Calculated properties

| formula | symmetry | case | measured | functional | remark | result |
|---|---|---|---|---|---|---|
| ZnMg5Te6 | No. 162 | +2% uniaxial strain along [0001], other dimensions held | - | HISS+SOC | - | computed direct band gap 0.568 eV; elastic strain energy 3.215 meV atom⁻¹; σ_uniaxial (tensile > 0) 1.980 GPa |
| ZnSr3O4 | No. 121 | - | - | DFT-PBEsol | without LO-TO splitting | highest phonon wavenumber at q = 0 (without LO–TO splitting) 495 cm^-1 |
| GaZn2AuLa | No. 119 | - | - | DFT-PBEsol | - | mean atomic volume 19.5 Å³/atom |
| Pd3NbTa | No. 63 | on the lattice of TaNbAu3 | - | AM05 | - | DOS within ~0.2 eV of EF 0.739 states/eV per atom |
| AuSr2P | No. 160 | - | - | DFT-PBEsol | without LO-TO splitting | highest phonon wavenumber at q = 0 (without LO–TO splitting) 219 cm^-1 |
| SiWO5 | No. 15 | - | - | DFT-PBEsol | - | bulk elastic modulus 79 GPa |
| 1T-TiTe2 | No. 164 | +0.5% uniaxial strain along [1-100] | unstrained TiTe2 (P-3m1): volume 26.76 Å³/atom (diffraction) | r2SCAN+D3(BJ) | - | mean atomic volume 27.0 Å³/atom |
| bcc Ta | - | -1% uniaxial strain along [001] | - | BEEF-vdW | - | product of resistivity and electron mean free path in the ab plane 4.402 10⁻¹⁶ Ω m²; ρλ along the c-axis 4.239 10⁻¹⁶ Ω m²; elastic strain energy 0.588 meV atom⁻¹; σ_uniaxial (tensile > 0) -1.209 GPa |
| N | No. 15 | at 6 GPa | N2 (Pa-3): optical gap 8.5 eV (film, 6 K, VUV absorption) | HISS | - | computed E_gap 9.76 eV |
| AlZnAgTi | No. 47 | - | - | DFT (LDA) | - | E_form -0.26 eV per atom |
| W3HfS6Te2 | No. 156 | - | - | rVV10 | - | DOS within ~0.4 eV of EF 0.191 states/eV per atom; Hill shear modulus 28.59 GPa; Hill-averaged Young's modulus 72.41 GPa; elastic stiffness constant C11 166.0 GPa; elastic stiffness constant C12 48.97 GPa; elastic stiffness constant C13 12.85 GPa |
| Pd3PtSr2 | No. 166 | - | - | r2SCAN+SOC | - | E_form -0.73 eV per atom |